{"compound": "V4SnC2Se", "space_group": "P-6m2", "method": "hybrid DFT (HSE06)", "remark": "doubtful: it includes the strain energy of another functional's geometry", "energy of formation [eV per atom]": -0.54}
{"compound": "Ga3AlP3As", "space_group": "Amm2", "method": "DFT (PBEsol)", "computed smallest direct gap [eV]": 1.314}
{"compound": "CdHg2ZnTe4", "space_group": "Cm", "method": "DFT (r2SCAN)", "volume [Å³ per atom]": 33.6}
{"compound": "HfSn3O8", "space_group": "Pmmm", "method": "DFT (PBEsol)", "shear modulus (Hill average) [GPa]": 92.31, "Young's modulus (Hill average) [GPa]": 239.9, "Poisson's ratio (Hill average)": 0.300, "longitudinal speed of sound in a polycrystal [km/s]": 6.568, "transverse speed of sound in a polycrystal [km/s]": 3.514}
{"compound": "BaPb3F8", "space_group": "Pm-3m", "method": "PBE0-1/3+SOC", "shear modulus (Hill average) [GPa]": 25.19, "Young's modulus (Hill average) [GPa]": 67.49, "elastic constant C11 [GPa]": 108.0, "elastic constant C12 [GPa]": 51.13, "elastic constant C44 [GPa]": 23.23, "highest zone-centre vibration of the computed cell [cm⁻¹]": 333.1}
{"compound": "BaIrGe2", "space_group": "R-3m", "method": "DFT (PBEsol)", "remark": "without LO-TO splitting", "top optical phonon [cm⁻¹]": 195}
{"compound": "PtNi", "space_group": "R-3m", "system": "+1% biaxial strain in the (11-20) plane", "method": "SevenNet-l3i5 (machine-learned potential)", "lowest optical phonon at the zone centre (negative if imaginary) [cm⁻¹]": 127.7}
{"compound": "Mg2Cd3S3Te2", "space_group": "R3m", "system": "+1.6% uniaxial strain along [11-20]", "method": "hybrid DFT (HSE06)", "computed band gap [eV]": 1.00}
{"compound": "LiZnN", "space_group": "F-43m", "measured": "band gap = 1.98 eV (photoacoustic spectroscopy)", "method": "PBEsol0", "computed smallest direct gap [eV]": 2.340}
{"compound": "Tl3TaS4", "space_group": "I-43m", "measured": "a = 7.67 Å (diffraction)", "method": "DFT (r2SCAN)", "lattice constant a [Å]": 7.747, "density [g/cm³]": 6.589, "mean distance to the nearest neighbour [Å]": 2.610}
{"compound": "Mg3CdO4", "space_group": "C2/m", "method": "DFT (LDA)", "mean electron mass [electron masses]": 0.29}
{"compound": "LiZrIrGe", "space_group": "F-43m", "method": "hybrid DFT (HSE06)", "mean electron mass [electron masses]": 0.48}
{"compound": "Bi2SSeTe", "space_group": "P21/m", "method": "PET-OMat-S+D3(BJ) (machine-learned potential)", "lowest optical phonon at the zone centre (negative if imaginary) [cm⁻¹]": 40.19}
{"compound": "ScNiZn4", "space_group": "P-6m2", "system": "lattice fixed to that of YNiZn4", "method": "hybrid DFT (HSE06)", "computed band gap [eV]": 0.00}
{"compound": "Hg3Zn2S4Te", "space_group": "R3m", "system": "lattice fixed to that of Cd3Zn2S4Te", "method": "EV93", "computed smallest direct gap [eV]": 0.198}
{"compound": "PdAg5", "space_group": "Cmmm", "system": "+0.8% biaxial strain in the (100) plane", "method": "MS-B86bl", "density of states within about 0.2 eV of the Fermi level [states/eV per atom]": 0.273}